Compound	Space group	System	Functional	Remark	Result	experiment
LaLuAl₂O₆	#121	-2.4% biaxial strain parallel to (100)	PBEsol	-	c 7.336 Å; ρ 7.697 g/cm³; ⟨dNN⟩ 1.954 Å; shortest O–X distance (X in the first shell) 1.832 Å; maximum distance from O to its first-shell neighbors 1.904 Å; out-of-plane strain normal to (100) 1.725 %	-
MnTe (manganese telluride)	#194	+1% biaxial strain parallel to (112̄0)	PBEsol	doubtful	c 6.251 Å; maximum distance from Mn to its first-shell neighbors 3.126 Å	unstrained MnTe (NiAs type, P63/mmc): a = 4.12, c = 6.69 Å
K2BiSbO6	R3	-4.5% biaxial strain in the (10-10) plane	PBE	-	c 17.73 Å; ρ 5.226 g/cm³; ⟨dNN⟩ 2.144 Å; shortest Bi–X distance (X in the first shell) 2.113 Å; maximum distance from Bi to its first-shell neighbors 2.178 Å; out-of-plane strain normal to (101̄0) 3.310 %	-
FeMnB	#69	-	PBE	doubtful	c 7.181 Å	-
NaLiB2O4	I-4	-2.4% uniaxial strain along [110]	PBE	-	c 19.66 Å; ρ 2.977 g/cm³; ⟨dNN⟩ 1.650 Å; shortest Li–X distance (X in the first shell) 2.055 Å; maximum distance from Li to its first-shell neighbors 2.140 Å; average Poisson strain 0.819 %	-
MnFe₂Si	#166	-0.75% biaxial strain parallel to (112̄0)	PBE	doubtful	c 9.624 Å; ρ 7.480 g/cm³; ⟨dNN⟩ 2.385 Å; shortest Mn–X distance (X in the first shell) 2.383 Å; maximum distance from Mn to its first-shell neighbors 2.428 Å; out-of-plane strain normal to (112̄0) 0.488 %	-
Si₂CGe	#122	+0.75% biaxial strain parallel to (100)	PBEsol	-	c 9.691 Å; ρ 3.882 g/cm³; ⟨dNN⟩ 2.053 Å; shortest Ge–X distance (X in the first shell) 2.370 Å; maximum distance from Ge to its first-shell neighbors 2.372 Å; out-of-plane strain normal to (100) -0.568 %	-
Ag4SbAs	P4mm	-3% uniaxial strain along [100]	PBE	-	c 6.833 Å; ρ 8.561 g/cm³; ⟨dNN⟩ 2.783 Å; shortest Sb–X distance (X in the first shell) 2.761 Å; maximum distance from Sb to its first-shell neighbors 3.008 Å; average Poisson strain 1.257 %	-
CuPt-ordered In2AsSb	R3m	-0.5% biaxial strain in the (10-10) plane	PBEsol	-	c 21.77 Å; ρ 5.667 g/cm³; ⟨dNN⟩ 2.680 Å; shortest In–X distance (X in the first shell) 2.630 Å; maximum distance from In to its first-shell neighbors 2.814 Å; out-of-plane strain normal to (101̄0) 0.406 %	-
BaAu5	P6/mmm	-	r2SCAN	doubtful	c 4.481 Å	a = 5.69, c = 4.542 Å (diffraction)
NdIr₃B₂	#191	uniaxial [112̄0] strain of -2.4%	PBEsol	doubtful: the cell may not be fully relaxed	c 2.974 Å; ρ 15.56 g/cm³; ⟨dNN⟩ 2.316 Å; shortest B–X distance (X in the first shell) 2.182 Å; maximum distance from B to its first-shell neighbors 2.191 Å; average Poisson strain 0.893 %	-
SnTiO2Te	Pmm2	-	LDA	doubtful	c 5.303 Å	-
W₄S₃Te₅	#156	-	rVV10	doubtful	c 27.10 Å	-
LaAgSb₂	#129	+1.2% biaxial strain parallel to (100)	r2SCAN	-	c 11.19 Å; ρ 7.474 g/cm³; ⟨dNN⟩ 3.045 Å; shortest Sb–X distance (X in the first shell) 2.880 Å; maximum distance from Sb to its first-shell neighbors 3.464 Å; out-of-plane strain normal to (100) -0.891 %	unstrained LaAgSb2 (tetragonal ZrCuSi2-type, P4/nmm): a = 4.391, c = 10.848 Å (powder XRD)
AlInGa₆As₈	#121	uniaxial [100] strain of -1%	LDA	-	c 22.76 Å; ρ 5.308 g/cm³; ⟨dNN⟩ 2.442 Å; shortest Al–X distance (X in the first shell) 2.433 Å; maximum distance from Al to its first-shell neighbors 2.433 Å; average Poisson strain 0.328 %	-
Bi₂Sb₂Se₃Te₃	#160	uniaxial [112̄0] strain of -1%	PBE+D3(BJ)	-	c 58.52 Å; ρ 7.172 g/cm³; ⟨dNN⟩ 2.976 Å; shortest Sb–X distance (X in the first shell) 2.975 Å; maximum distance from Sb to its first-shell neighbors 3.017 Å; average Poisson strain 0.330 %	-
YLuAl₂O₆	#164	+2% biaxial strain parallel to (101̄0)	r2SCAN	-	c 11.66 Å; ρ 5.839 g/cm³; ⟨dNN⟩ 1.937 Å; shortest Lu–X distance (X in the first shell) 2.223 Å; maximum distance from Lu to its first-shell neighbors 2.247 Å; out-of-plane strain normal to (101̄0) -2.000 %	-
SnSb7	R3m	-0.5% uniaxial strain along [11-20]	PBE	-	c 11.69 Å; ρ 6.382 g/cm³; ⟨dNN⟩ 2.933 Å; shortest Sb–X distance (X in the first shell) 2.919 Å; maximum distance from Sb to its first-shell neighbors 3.458 Å; average Poisson strain 0.181 %	-
LiHgC12	P6/mmm	-	PBEsol	doubtful	c 10.56 Å; mean distance between the mercury site and the 12 closest atoms 3.697 Å	-
Sn₂GeSi₅	#160	-1% biaxial strain parallel to (100)	PBEsol	-	c 78.89 Å; ρ 4.002 g/cm³; ⟨dNN⟩ 2.410 Å; shortest Sn–X distance (X in the first shell) 2.520 Å; maximum distance from Sn to its first-shell neighbors 2.623 Å; out-of-plane strain normal to (100) 0.582 %	-
CuF₂ (copper(II) fluoride)	#61	uniaxial [100] strain of +1%	r2SCAN+D3(BJ)	doubtful	c 5.454 Å	-
Co₃Au₃Sn₂	#166	-	PBEsol	doubtful	c 27.19 Å	-
AgCuAl₂	#99	uniaxial [100] strain of +1.5%	PBEsol	-	c 7.492 Å; ρ 6.276 g/cm³; ⟨dNN⟩ 2.659 Å; shortest Ag–X distance (X in the first shell) 2.744 Å; maximum distance from Ag to its first-shell neighbors 2.843 Å; average Poisson strain -0.569 %	-
SbIn₂Bi₃	#187	-1.5% biaxial strain parallel to (101̄0)	PBE	-	c 11.87 Å; ρ 8.374 g/cm³; ⟨dNN⟩ 3.169 Å; shortest Sb–X distance (X in the first shell) 3.197 Å; maximum distance from Sb to its first-shell neighbors 3.237 Å; out-of-plane strain normal to (101̄0) 2.882 %	-
Ge2Ga2Te5	P-3m1	-	rev-vdW-DF2	doubtful	c 16.51 Å	-
lonsdaleite (C)	P63/mmc	-3% biaxial strain in the (10-10) plane	PBE	-	c 4.055 Å; ρ 3.702 g/cm³; ⟨dNN⟩ 1.509 Å; shortest C–X distance (X in the first shell) 1.509 Å; maximum distance from C to its first-shell neighbors 1.536 Å; out-of-plane strain normal to (101̄0) 0.305 %	unstrained C (P63/mmc): a = 2.518, c = 4.183 Å (polycrystal, XRD Rietveld refinement); unstrained C (hexagonal, P63/mmc): density = 2.26 g/cm³ (293 K)
Sn₅Si₉	#160	uniaxial [112̄0] strain of +2.4%	PBE	-	c 71.34 Å; ρ 3.861 g/cm³; ⟨dNN⟩ 2.477 Å; shortest Si–X distance (X in the first shell) 2.353 Å; maximum distance from Si to its first-shell neighbors 2.632 Å; average Poisson strain -0.549 %	-
TiCoCuAl	P4mm	+0.5% uniaxial strain along [100]	PBEsol	-	c 6.414 Å; ρ 6.463 g/cm³; ⟨dNN⟩ 2.496 Å; shortest Cu–X distance (X in the first shell) 2.530 Å; maximum distance from Cu to its first-shell neighbors 3.036 Å; average Poisson strain -0.170 %	-
NbP (niobium phosphide)	#109	-0.8% biaxial strain parallel to (100)	PBEsol	-	c 11.20 Å; ρ 6.678 g/cm³; ⟨dNN⟩ 2.510 Å; shortest Nb–X distance (X in the first shell) 2.506 Å; maximum distance from Nb to its first-shell neighbors 2.519 Å; out-of-plane strain normal to (100) 0.692 %	unstrained NbP (I41md): a = 3.334, c = 11.373 Å (single crystal, single-crystal X-ray diffraction); unstrained NbP (tetragonal, I41md): density = 6.5 g/cm³ (298 K)
hcp magnesium	#194	+3% biaxial strain parallel to (101̄0)	PBEsol	-	c 5.244 Å; ρ 1.738 g/cm³; ⟨dNN⟩ 3.158 Å; shortest Mg–X distance (X in the first shell) 3.158 Å; maximum distance from Mg to its first-shell neighbors 3.282 Å; out-of-plane strain normal to (101̄0) -2.240 %	unstrained Mg (cph, P63/mmc): a = 3.21, c = 5.21 Å; unstrained Mg (hcp, P63/mmc): density = 1.738 g/cm³ (293 K)
Pb₂SnNb₃O₉	#164	uniaxial [112̄0] strain of +1%	PBEsol	-	c 6.914 Å; ρ 8.053 g/cm³; ⟨dNN⟩ 2.175 Å; shortest O–X distance (X in the first shell) 2.015 Å; maximum distance from O to its first-shell neighbors 2.019 Å; average Poisson strain -0.449 %	-
Cu₄GaTaO₈	#119	-	PBEsol	doubtful	c 10.15 Å	-